Calculated properties

Task: estimate the r²SCAN result for alpha-WC (+1% biaxial strain in the (0001) plane).
Answer: ρ(300 K) 13.9 μΩ·cm
Measurements on unstrained WC (WC type, P-6m2) find a resistivity of 19.2 μΩ cm.

Task: estimate the PET-MAD-S 1.6 (machine-learned potential) result for Al2GaP2As in P3m1.
Answer: V/N 21.2 A^3/atom

Q: What does r²SCAN give for Co6TaTi in P-6m2?
A: The density of states within about 0.2 eV of the Fermi energy is 0.835 states/eV per atom, the arithmetic mean of the Voigt and Reuss shear moduli is 126.7 GPa, the aggregate Young's modulus Y (VRH) is 325.8 GPa, the elastic stiffness c11 is 425.4 GPa, the elastic stiffness c12 is 181.6 GPa and the elastic stiffness c13 is 146.5 GPa.

Task: estimate the PBEsol result for half-Heusler MgLiN.
Answer: formation energy per atom -0.73 eV/atom

Q: What does B3PW91 give for α-GeTe (-1.2% biaxial strain in the (0001) plane)?
A: The calculated lowest direct band-gap energy E_dir is 1.497 eV.

Q: What does optB88-vdW give for ZnMgSe2 in R3m?
A: The electron effective mass is 0.12 mₑ.

Q: What does r²SCAN give for 3C-Ag (at 1.5 GPa)?
A: The ρ(300 K) is 1.7 μΩ·cm.
As measured, Ag (Fm-3m) at ambient pressure has a resistivity of 1.6 μΩ cm (300 K).

Task: estimate the PBEsol result for GaInN2 in R3m (+1% uniaxial strain along [0001]).
Answer: length of lattice vector a 3.339 Å, c-axis length 16.69 Å, mass density 6.571 g cm⁻³, average nearest-neighbor distance 1.997 Å, minimum distance from N to its nearest neighbors 1.930 Å and first-shell N bond distance (max.) 2.173 Å

Q: What does PBEsol give for zinc-blende ZnS in F-43m?
A: The ν_VRH is 0.310, the isotropic aggregate V_P is 5.454 km/s, the aggregate shear-wave velocity V_S is 2.864 km/s and the Debye temperature Θ_D from the average sound velocity is 356.0 K.
As measured, it has a Poisson's ratio of 0.32 (β), a longitudinal speed of sound of 5.51 km/s (β), a transverse speed of sound of 2.56 km/s (sphalerite) and a Debye temperature of 315 K (zincblende).

Task: estimate the r²SCAN result for body-centered cubic Ta (-1% biaxial strain in the (001) plane).
Answer: e-ph resistivity at 300 K (I ∥ ab) 13.89 μΩ·cm, ρ_ph(300 K) along c 14.46 μΩ·cm, electron-phonon coupling constant λ 1.016 and electron MFP at 300 K 3.411 nm
In the lab, unstrained Ta (Im-3m) shows a resistivity of 12.5 μΩ cm, a resistivity of 12.45 μΩ cm (293 K) and an electron–phonon coupling constant of 0.69 (tunnelling).

Task: estimate the PBEsol result for wurtzite ZnTe in P63mc (at 6 GPa).
Answer: lowest optical-branch frequency at the BZ center (negative for an imaginary mode) 26.19 cm-1 and lattice thermal conductivity κ_L along c at 300 K 13.07 W/m·K
In the lab, ZnTe (F-43m) at ambient pressure shows a thermal conductivity of 0.18 W/(cm K), or 18 W/(m K) (300 K, lattice part).

Task: estimate the r²SCAN result for InScN2 in I-42d.
Answer: electron effective mass 0.46 mₑ

Task: estimate the PBEsol result for MoBeO4 in F-43m (remark: without LO-TO splitting).
Answer: highest Γ-point phonon frequency 1041 cm-1

Task: estimate the r²SCAN result for InTe in Fm-3m.
Answer: ρ(300 K) 24.9 μΩ·cm

Task: estimate the PBEsol result for InBPSb in P3m1.
Answer: mass density 5.399 g cm⁻³, average nearest-neighbor distance 2.197 Å, length of lattice vector a 3.872 Å, c-axis length 6.593 Å and mean distance between the indium site and the 3 closest atoms 2.482 Å

Task: estimate the PBEsol result for NbSiAs in P4/nmm (-1% biaxial strain in the (001) plane).
Answer: length of lattice vector a 3.440 Å, c-axis length 7.919 Å, mass density 6.944 g cm⁻³, average nearest-neighbor distance 2.579 Å, minimum distance from As to its nearest neighbors 2.657 Å and first-shell As bond distance (max.) 3.000 Å
In the lab, unstrained NbSiAs (P4/nmm) shows a = 3.491, c = 7.899 Å.

Task: estimate the PBE+D3 result for CdAs2 in I4122 (-1.6% biaxial strain in the (001) plane).
Answer: V/N 25.0 A^3/atom

Q: What does WC give for InGaBP3 in P3m1?
A: The calculated lowest direct band-gap energy E_dir is 0.201 eV.

Q: What does revTPSS give for In2AlN2P in I-4m2?
A: The formation energy per atom is -0.26 eV/atom.

Q: What does HSE06 give for SiGe in P3m1?
A: The calculated lowest direct band-gap energy E_dir is 1.773 eV.

Task: estimate the PBEsol result for L12 Cu3Pt (at 1.5 GPa).
Answer: incompressibility 205 GPa

Task: estimate the HSE06@PBE result for B8P7N in P3m1.
Answer: calculated energy gap 1.46 eV

Q: What does WC give for AlNiAgTi in P4mm?
A: The density of states within about 0.2 eV of the Fermi energy is 0.853 states/eV per atom, the mean magnitude of the group velocity on the Fermi surface is 3.658 10⁵ m/s, the DOS spin polarization near E_F is 5.77 % and the largest on-site spin moment is 0.349 μB.

Task: estimate the r²SCAN result for Al2IrRh in P4/mmm.
Answer: incompressibility 232 GPa